Calculated properties

TPSS gives Ni₃Pt in Pm-3m (constrained to the Ni₃Fe lattice) a calculated band gap Eg of 0.00 eV.
HSE06@PBE gives GeSi₃O₈ in P3 (under 1.5 GPa) a calculated band gap Eg of 6.79 eV.
SCAN gives PbCd₃Se₂Te₂ in Pm a calculated band gap Eg of 1.18 eV.
GW (G0W0 from PBEsol) gives cesium hexachlorotitanate in Fm-3m (under 1.5 GPa) a calculated band gap Eg of 4.75 eV. In the lab, Cs2TiCl6 (Fm-3m) shows an optical gap of 2.54 eV (film, optical absorption onset).
LDA (VWN) predicts that CdZn₃O₄ in P3m1 (uniaxial ε_[0001] = +4.5%, ε⊥ = 0) (remark: doubtful: the gap is so narrow that the bands may be crossed or inverted) has a calculated band gap Eg of 0.06 eV. When CdZn3O4 (alloy, P63mc) is measured, the band gap is 2.46 eV (film, near-band-edge luminescence).
hybrid DFT (HSE06) predicts that a free-standing 2D crystal of vanadium diselenide (-1% in-plane biaxial strain) has a calculated band gap Eg of 1.11 eV.
PW91 predicts that Ba₂TiPbO₆ in P4/mmm has a calculated band gap Eg of 0.79 eV.
HSE06@PBE predicts that In₄GaAlP₆ in Cm (+2.25% shear, axes [001] and [010]) has a calculated band gap Eg of 1.74 eV.
PW91 predicts that Cs₄SnS₄ in P-43m (uniaxial ε_[110] = +1.5%, ε⊥ = 0) has a calculated band gap Eg of 2.06 eV.
DFT-PBE gives zinc-blende GaAs in F-43m (+2% uniaxial strain along [110]) (remark: doubtful: the gap is so narrow that the bands may be crossed or inverted) a calculated band gap Eg of 0.05 eV. Experiment gives unstrained GaAs (F-43m) a band gap of 1.4 eV (300 K).
GW (G0W0 from PBE) gives strontium titanate in Amm2 (under 4.5 GPa) a calculated band gap Eg of 3.38 eV. Experiment gives SrTiO3 (perovskite) at ambient pressure a band gap of 3.2 eV (indirect, approximate).
DFT (r2SCAN) predicts that Hf₂ZrNiSi₄ in Pm (uniaxial ε_[010] = +2%, ε⊥ = 0) has a calculated band gap Eg of 0.00 eV.
hybrid DFT (HSE06) gives lonsdaleite (carbon) a calculated band gap Eg of 4.38 eV. Experiment gives C (diamond, Fd-3m) a band gap of 5.45 eV (298 K).
DFT-PBE predicts that MgPd₃ in Cmmm (uniaxial strain ∥ [001]: -1.2%) has a calculated band gap Eg of 0.00 eV.
hybrid DFT (HSE06) gives Al₆MoO₁₂ in R-3 a calculated band gap Eg of 3.69 eV.
DFT-PBE predicts that tungsten dinitride in P-6m2 (uniaxial strain ∥ [1-100]: +2%) has a calculated band gap Eg of 1.10 eV.
RPBE gives NiAs-type beryllium telluride in P6₃/mmc a calculated band gap Eg of 0.00 eV. As measured, BeTe (F-43m) has a band gap of 2.8 eV (indirect).
WC predicts that Sn₂SiGeO₈ in Immm has a calculated band gap Eg of 1.06 eV.
hybrid DFT (HSE06) predicts that WMoSe₃Te in P3m1 has a calculated band gap Eg of 1.11 eV.
DFT (r2SCAN) gives Ga₃B₃N₅As in P3m1 (under 1 GPa) a calculated band gap Eg of 0.00 eV.
DFT-PBEsol gives LuScSi₂O₇ in C2 (+5.4% shear, axes [010] and [001]) a calculated band gap Eg of 4.74 eV.
DFT (LDA) gives cadmium sulfide in P6₃mc (constrained to the CdSe lattice) a calculated band gap Eg of 0.63 eV. As measured, unstrained CdS (hexagonal, P63mc) has a band gap of 2.42 eV.
MS2 predicts that MnFe₂Pt₉ in P4/mmm has a calculated band gap Eg of 0.00 eV.
DFT (r2SCAN) gives InGa₂As₃ in P3m1 a calculated band gap Eg of 0.29 eV.